With HSE06, we obtain for Co5In (space group P-62m) a calculated electronic band gap of 0.00 eV.
Calculations on ScTi5W2Zn4 (space group I4/mmm) with r2SCAN yield an a-axis length of 4.539 angstrom, a c lattice constant of 18.87 angstrom, a density of 7.804 g/cm3 and a ⟨dNN⟩ of 2.734 angstrom.
Calculations on Rb4H4TeSSe2 (space group Cm) with HSE12s yield a calculated electronic band gap of 3.61 eV.
With MS0, we obtain for Zr3Si5 (space group P-62m) an atomic volume of 16.7 A^3/atom.
With r2SCAN, we obtain for Zr2Nb2CoIrSi4 (space group C222) a density of 7.455 g/cm3, a ⟨dNN⟩ of 2.501 angstrom, an a-axis length of 5.496 angstrom, a b-axis length of 10.82 angstrom, a c lattice constant of 5.479 angstrom and a Nb-site bond length averaged over the 8 nearest neighbours of 2.618 angstrom.
Calculations on Ba2ZrSnO6 (space group Fm-3m) (at 4.5 GPa) with r2SCAN yield a min. optical phonon freq. at Γ (imag. as negative) of 75.75 cm-1, an average electronic part of the relative permittivity of 4.261, a polarization-averaged long-wavelength refractive index of 2.064 and a ne − no of 0.000.
With r2SCAN, we obtain for Al5P2AsSb2 (space group R3m) (-2% biaxial strain in the (0001) plane) a calculated electronic band gap of 0.40 eV.
With r2SCAN, we obtain for ZnCd3S4 (space group I-42m) a density of 4.633 g/cm3, a ⟨dNN⟩ of 2.420 angstrom, an a-axis length of 5.758 angstrom, a c lattice constant of 11.47 angstrom and a Zn-site bond length averaged over the 4 nearest neighbours of 2.346 angstrom.
Calculations on CaSnP2O8 (space group C2/m) with r2SCAN+D3(BJ)-ATM yield an E_f of -2.58 eV per atom.
With RPA@r2SCAN, we obtain for rock-salt LaN an E_f of -1.37 eV per atom. In experiments on it, the formation enthalpy is -72 kcal/mol (NaCl type).
With vdW-DF2, we obtain for YAlCO (space group P6_3mc) an atomic volume of 14.1 A^3/atom.
Calculations on CsAu (space group Cmcm) with r2SCAN yield an E_f of -0.38 eV per atom.
With HSE06, we obtain for In3Al2P3As2 (space group R3m) (at 1.5 GPa) a calculated Eg^dir of 1.552 eV.
With PBEsol, we obtain for α-AgGaO2 (-2% biaxial strain in the (0001) plane) an atomic volume of 11.6 A^3/atom. Measurements on unstrained AgGaO2 (Pna21) find a volume of 13.59 Å³/atom (293 K, diffraction).
With PBEsol, we obtain for LaCuO2 (space group P6_3/mmc) (remark: doubtful: two programs disagree under PBEsol) an orientationally averaged effective hole mass (harmonic average) of 1.967 mₑ.
Calculations on GaAl5PAs5 (space group P3m1) with PBEsol yield an incompressibility of 74 GPa.
With PBEsol, we obtain for LiNbOsSn (space group F-43m) an incompressibility of 181 GPa.
With PBEsol, we obtain for Zn8S3Se5 (space group R3m) a min. optical phonon freq. at Γ (imag. as negative) of 27.20 cm-1, a directionally averaged lattice thermal conductivity κL at 300 K of 13.26 W/m·K, a κ_lat ⊥ c at 300 K of 14.01 W/m·K, a lattice contribution to the c-axis thermal conductivity at 300 K of 11.76 W/m·K and an average κL at 300 K (isotopically pure) of 13.75 W/m·K.
With LDA, we obtain for Sc6As2PSe3 (space group C2/m) (+2.4% uniaxial strain along [100], other dimensions held) a density of states within about 0.4 eV of the Fermi energy of 0.390 states/eV per atom, an E_strain of 6.505 meV atom⁻¹ and a uniaxial normal stress (compression negative) of 4.459 GPa.
Calculations on K2OsO2Br3Cl (space group Fmm2) with PBEsol (remark: doubtful) yield an orientationally averaged effective hole mass (harmonic average) of 1.958 mₑ.
Calculations on Y2Mn4SnSi3 (space group Amm2) with HSE06 (remark: doubtful) yield an E_f of -0.48 eV per atom.
Calculations on Sr2SiS4 (space group Ama2) with r2SCAN (remark: without LO-TO splitting) yield a maximum zone-center phonon frequency (no LO-TO splitting) of 533 cm-1.
With WC, we obtain for K2Au2SeS (space group Pmc2_1) (remark: doubtful: it includes the strain energy of another functional's geometry) an E_f of -0.70 eV per atom.
With vdW-DF-C09, we obtain for HfSnS4 (space group P3m1) (+0.75% biaxial strain in the (0001) plane) an atomic volume of 22.5 A^3/atom.